Within WC, a (110)-oriented surface of zinc blende gallium phosphide (thickness t = 7.8 Å) is found to have an electron affinity of 4.2 eV. Experiment gives the (110) surface of GaP (F-43m) an electron affinity of 3.74 eV ((110) face, photoemission ionisation energy less the band gap).